{"formula": "Mg2CdZnO4", "sg": "R-3m", "case": "+3% uniaxial strain along [0001]", "xc": "LDA+U", "calculated bandgap [eV]": 1.77}
{"formula": "chalcopyrite silver aluminum disulfide", "case": "+1% uniaxial strain along [001]", "xc": "GGA-PBEsol", "calculated bandgap [eV]": 1.81, "experimental value": "unstrained AgAlS2 (I-42d): band gap = 3.13 eV (single crystal, room-temperature gap)"}
{"formula": "ZrFe3Co2", "sg": "#44", "xc": "HSE", "calculated bandgap [eV]": 0.00}
{"formula": "ordered Ta0.5Nb0.5", "sg": "#67", "case": "on the lattice of TaW", "xc": "AM05", "calculated bandgap [eV]": 0.00}
{"formula": "Al4SnSb2Te", "sg": "I-42m", "xc": "PBEsol+D3(BJ)", "calculated bandgap [eV]": 0.98}
{"formula": "W5Ag", "sg": "#65", "xc": "HSE", "calculated bandgap [eV]": 0.00}
{"formula": "CaY2Au3", "sg": "P4/mmm", "xc": "SCAN+rVV10", "calculated bandgap [eV]": 0.00}
{"formula": "silver aluminum diselenide (AgAlSe2)", "sg": "#156", "case": "+0.75% uniaxial strain along [1-100]", "xc": "HSE", "calculated bandgap [eV]": 1.85, "experimental value": "unstrained AgAlSe2 (I-42d): band gap = 2.7 eV (powder, diffuse reflectance)"}